Computed values

1. defect chalcopyrite cadmium thiogallate (space group I-4, tetragonal): revTPSS cell volume per atom 22.9 A^3/atom; vs lab value: volume = 22.37 Å³/atom (diffraction)
2. rock-salt LaS (space group Fm-3m): vdW-DF2 cell volume per atom 27.5 A^3/atom; vs lab value: volume = 24.24 Å³/atom (diffraction)
3. SSeZr (space group P3m1, trigonal): MS2 cell volume per atom 25.6 A^3/atom
4. PRbSe6 (space group Pca21, orthorhombic): vdW-DF2 cell volume per atom 32.6 A^3/atom; vs lab value: volume = 28.92 Å³/atom (293 K, diffraction)
5. cubic niobium-tin: LDA cell volume per atom 17.8 A^3/atom; vs lab value: volume = 18.49 Å³/atom (diffraction)
6. Lu (space group P63/mmc): LAK cell volume per atom 30.6 A^3/atom; vs lab value: volume = 29.50 Å³/atom (diffraction)
7. AuITe (space group P21/c, monoclinic): r2SCAN+D3 cell volume per atom 33.0 A^3/atom; vs lab value: volume = 32.36 Å³/atom (diffraction)
8. B11 ZrAg (space group P4/nmm): optB88-vdW cell volume per atom 20.1 A^3/atom; vs lab value: volume = 19.85 Å³/atom (diffraction)
9. neodymium hexaboride (NdB6) (space group Pm-3m, cubic): PBE+D3 cell volume per atom 9.9 A^3/atom; vs lab value: volume = 10.05 Å³/atom (diffraction)
10. monoclinic potassium ytterbium tungstate: BLYP cell volume per atom 14.1 A^3/atom
11. LaAuSb2 (space group P4/nmm): r2SCAN0 cell volume per atom 26.2 A^3/atom; vs lab value: volume = 25.66 Å³/atom (diffraction)
12. beta-NbPt3: LAK cell volume per atom 16.2 A^3/atom; vs lab value: volume = 15.35 Å³/atom (diffraction)
13. BaAg2SnS4 (barium silver tin sulfide) (space group I222, orthorhombic): MS2 cell volume per atom 25.4 A^3/atom; vs lab value: volume = 24.78 Å³/atom (diffraction)
14. pyrite-type manganese ditelluride: B3LYP cell volume per atom 30.3 A^3/atom; vs lab value: volume = 27.89 Å³/atom (diffraction)
15. fcc calcium (space group Fm-3m, cubic): rev-vdW-DF2 cell volume per atom 40.6 A^3/atom; vs lab value: volume = 43.93 Å³/atom (298 K, diffraction)
16. sodium peroxide (Na2O2) (space group P-62m, hexagonal): r2SCAN0 cell volume per atom 11.9 A^3/atom; vs lab value: volume = 12.40 Å³/atom (diffraction)
17. L21 Co2MnSn: r2SCAN0 cell volume per atom 15.1 A^3/atom; vs lab value: volume = 13.57 Å³/atom (diffraction)
18. Bi12TiO20 (bismuth titanium oxide) (space group I23, cubic): LAK cell volume per atom 17.0 A^3/atom; vs lab value: volume = 16.09 Å³/atom (293 K, diffraction)
19. terbium iron garnet (Tb3Fe5O12) (space group Ia-3d, cubic): HSE06+D3 cell volume per atom 11.7 A^3/atom; vs lab value: volume = 12.02 Å³/atom (diffraction)
20. KO6Te2Y (space group Pnma, orthorhombic): rVV10 cell volume per atom 17.5 A^3/atom; vs lab value: volume = 17.39 Å³/atom (298 K, diffraction)
21. Zn3P2S8 (space group P-4n2): BEEF-vdW cell volume per atom 22.4 A^3/atom; vs lab value: volume = 21.31 Å³/atom (diffraction)
22. copper zinc germanium selenide (Cu2ZnGeSe4) (space group I-4, tetragonal): r2SCAN cell volume per atom 21.8 A^3/atom; vs lab value: Cu2ZnGeSe4 (I-42m): volume = 21.73 Å³/atom (diffraction)
23. L12 CoPt3: r2SCAN+rVV10 cell volume per atom 14.3 A^3/atom; vs lab value: volume = 14.06 Å³/atom (diffraction)
24. GaInO3 II: revPBE cell volume per atom 12.2 A^3/atom; vs lab value: volume = 11.42 Å³/atom (diffraction)